{"formula": "Mg₃PoSe₂", "sg": "Cc", "xc": "r2SCAN+rVV10", "V/N [Å³ per atom]": 29.1}
{"formula": "CrOBr", "sg": "Pmmn", "xc": "r2SCAN with spin-orbit coupling in second variation", "r2SCAN orbital moment on the atom with the largest magnetic moment [μ_B]": -0.014}
{"formula": "SrCaTb₃Si₃", "sg": "P3̄1m", "xc": "r²SCAN", "remark": "4f moments left out", "net magnetic moment μ [Bohr magnetons per atom]": 0.11}
{"formula": "Cs₂BaPa₂O₇", "sg": "I4/mmm", "xc": "an optimally tuned hybrid (PBE-based, with a spin-orbit correction)", "computed difference between the minimum direct gap and the fundamental gap with the optimally tuned hybrid functional [eV]": 0.00}
{"formula": "CsBiSe2", "sg": "R-3m", "xc": "GGA-PBE", "theoretical density [g/cc]": 5.92, "signed distance to the hull of all other phases (positive above) [meV per atom]": -12, "cohesive energy (E_coh) [eV/atom]": 2.90}
{"formula": "LaOsIrB₂", "sg": "Fdd2", "xc": "r²SCAN", "net magnetic moment μ [Bohr magnetons per atom]": 0.00}
{"formula": "U2Si", "sg": "Pnma", "xc": "r²SCAN", "theoretical density [g/cc]": 13.26, "cohesive energy (E_coh) [eV/atom]": 5.51, "density of states at the Fermi level [per eV per atom]": 1.429}
{"formula": "Ag₃BiS₃", "sg": "R3c", "xc": "r2SCAN with spin-orbit coupling", "VBM spin splitting (r2SCAN) [meV]": 0.000, "r2SCAN Rashba coefficient αR at the valence band maximum [eV Å]": 0.11, "r2SCAN share of the spin texture along one axis near the VBM [%]": 50, "overall weight of one spin axis in the VB-edge spin texture with the r2SCAN meta-GGA [%]": 50, "r²SCAN spin-splitting energy ΔE at the CBM [meV]": 396}
{"formula": "KSiB3", "sg": "R-3m", "xc": "r2SCAN+rVV10", "heat of formation [eV/atom]": -0.11}
{"formula": "GdCu4In", "sg": "F-43m", "xc": "r2SCAN+rVV10", "max. atomic moment [μ_B]": 7.06, "μ0M [T]": 0.00, "absolute spin polarisation at the Fermi level [%]": 0.0, "energy by which FM order is favored over the best competing order [meV per magnetic atom]": -6, "expt.": "ordered moment = 6.9 μB (for Gd, 2 K, hot-neutron powder diffraction)"}
{"formula": "K₂Be₅H₁₂", "sg": "P1", "xc": "r²SCAN", "heat of formation [eV/atom]": -0.20}
{"formula": "BZT (barium zinc tantalate)", "xc": "r²SCAN", "ε_elec from r2SCAN": 4.46}